DFT results

| crystal | symmetry | system | functional | remark | result | lab value |
|---|---|---|---|---|---|---|
| SrMg5Pd2 intermetallic | Immm | (010)-oriented surface, 8.2-Å-thick slab | SevenNet-0 (machine-learned potential) | - | surface energy 0.5 J/m² | - |
| TiIn intermetallic | Pmma | - | PBEsol | - | density of states within about 0.2 eV of the Fermi level 1.095 states/eV per atom | - |
| chalcopyrite zinc germanium arsenide | I-42d | Be_Zn center, sublattice concentration 1/8 | BEEF-vdW | doubtful: it includes the strain energy of another functional's geometry | substitution energy 0.2 eV | - |
| barium magnesium copper arsenide BaMgCuAs2 | I-4m2 | (100)-oriented surface, 8.4-Å-thick slab | r2SCAN | - | calculated band gap 0.0 eV | - |
| Cu4Ge | P4/nbm | - | SCAN | doubtful: it includes the strain energy of another functional's geometry | energy of formation 0.1 eV per atom | - |
| SrLa3Au4 intermetallic | P4/mmm | - | r²SCAN+SOC | - | density of states within about 0.4 eV of the Fermi level 0.718 states/eV per atom | - |
| tungsten titanium silicide W3Ti5Si8 | Pmm2 | - | HSE06 | - | density of states within about 0.4 eV of the Fermi level 0.376 states/eV per atom | - |
| Mg3La3AuIn2 | P-62m | - | PET-OMat-S (machine-learned potential) | - | elastic constant C44 32.79 GPa; Poisson's ratio (Hill average) 0.315; longitudinal speed of sound in a polycrystal 3.514 km/s; transverse speed of sound in a polycrystal 1.828 km/s; elastic Debye temperature 201.2 K | - |
| RbPdF6 | R-3m | - | PBEsol | - | volume 16 Å³ per atom | - |
| potassium copper selenide KCuSe | P6_3/mmc | P_Se center, sublattice concentration 1/8 | B3PW91 | doubtful: a missing or small moment may come from starting with too little spin, or none | net spin moment of the cell 0.000 μB; largest spin moment on one atom 0.000 μB | - |
| Zr5Ge4 | P63/mcm | Mo substituting for Zr (8-fold site), 1 in 20 | r²SCAN-L | - | density of states within about 0.4 eV of the Fermi level 0.434 states/eV per atom | - |
| Mg5Pd intermetallic | P4/mmm | (110)-oriented surface, 9.1-Å-thick slab | PBEsol | - | work function 3.8 eV | - |
| MgScIr2Ga2 intermetallic | P-3m1 | (11-20)-oriented surface, 4.3-Å-thick slab | HSE06 | doubtful | density of states within about 0.2 eV of the Fermi level 0.301 states/eV per atom | - |
| Cr4Al3 intermetallic | I4/mmm | Ga_Al center (next to 8 Al and 6 Cr), sublattice concentration 1/15 | PBEsol | - | density of states within about 0.4 eV of the Fermi level 0.579 states/eV per atom; spin polarisation near the Fermi level -0.59 %; net spin moment of the cell 3.845 μB; largest spin moment on one atom 0.796 μB | - |
| RbAuSeS2 | C2/c | - | r2SCAN | - | volume 29 Å³ per atom | - |
| strontium lanthanum iron oxide Sr3LaFe4O12 | Im-3m | V_Sr^{0} center, 40 atoms/cell | r2SCAN | doubtful | spin polarisation near the Fermi level 6.93 %; net spin moment of the cell 31.26 μB | - |
| MgY2Cd4 intermetallic | C2/m | - | PBEsol | - | density of states within about 0.4 eV of the Fermi level 0.651 states/eV per atom; shear modulus (Hill average) 23.29 GPa; Young's modulus (Hill average) 62.10 GPa; highest zone-centre vibration of the computed cell 269.2 cm⁻¹; Poisson's ratio (Hill average) 0.333; longitudinal speed of sound in a polycrystal 3.753 km/s | - |
| vanadium iron carbide VFe5C2 | P2_1 | - | SevenNet-0 (machine-learned potential) | - | energy of formation -0.1 eV per atom | - |
| titanium niobium antimonide TiNb2Sb | P4_2/mmc | Pb_Sb center, sublattice concentration 1/8 | MACE-MPA-0 (machine-learned potential) | - | substitution energy 1.2 eV | - |
| BaCu3InS4 | Ama2 | Zn substituting for In, 1 in 4 | r2SCAN | - | calculated widest gap near the Fermi level 1.290 eV; calculated gap between filled and empty levels 0.000 eV | undoped BaCu3InS4 (Ama2): band gap = 2.02 eV (UV-vis diffuse reflectance) |
| Al2B5N7 | C2 | Sn_Al center, sublattice concentration 1/6 | PBEsol | - | substitution energy 7.5 eV | - |
| Hf6MnZn5 | Immm | neutral Hf vacancy (next to 6 Hf, 1 Mn and 7 Zn), 24-atom cell | PBEsol | - | density of states within about 0.4 eV of the Fermi level 0.681 states/eV per atom | - |
| yttrium scandium aluminum nitride YSc4AlN6 | P3m1 | - | HSE06 | - | calculated widest gap near the Fermi level 1.019 eV; calculated gap between filled and empty levels 1.019 eV | - |
| LaSeCl | Pnma | (100)-oriented surface, 15.0-Å-thick slab | r²SCAN+SOC | - | ionization potential 5.9 eV | - |
| cesium scandium sulfide CsScS2 | P6_3/mmc | - | PBEsol | - | shear modulus (Hill average) 30.76 GPa; Young's modulus (Hill average) 76.79 GPa; elastic constant C11 87.90 GPa; elastic constant C12 30.27 GPa; elastic constant C13 28.15 GPa | - |
| Y$_{2}$BiO$_{2}$ | I4/mmm, no. 139 | substitutional Mn impurity at the Y site, 1 of 10 replaced | PBEsol+DMFT | - | largest lasting moment of a d shell in the paramagnet 3.864 μB; largest instantaneous moment of a d shell 3.945 μB | - |
| silver hafnium fluoride Ag3HfF7 | Cm | - | PBEsol | - | mean electronic relative permittivity 3.243; long-wavelength refractive index (mean over directions) 1.801 | - |
| CuPt-ordered In2PAs | R3m | (11-20) surface, 6.3 Å film | WC | - | calculated band gap 0.6 eV | - |
| PdAu2In intermetallic | I-4m2 | - | r2SCAN | - | lattice constant a 4.169 Å; lattice constant c 8.035 Å | - |
| LaCoIr intermetallic | Imma | Pt_Co center, doped with 25% platinum | optB88-vdW | - | density of states within about 0.4 eV of the Fermi level 0.955 states/eV per atom | - |
| Li2PtO3 (lithium platinate) | C2/m | (010)-oriented surface, 4.5-Å-thick slab | HISS | doubtful: the run may have ended in a false, metastable or unconverged electronic or spin state | calculated band gap 0.0 eV | bulk Li2PtO3 (C2/m): band gap = 2.3 eV (UV-visible reflectance) |
| hafnium zirconium oxide HfZr3O8 | I-42m | V_Hf^{0} center, 48 atoms/cell | HLE16 | - | net spin moment of the cell 4.002 μB; largest spin moment on one atom 0.803 μB | - |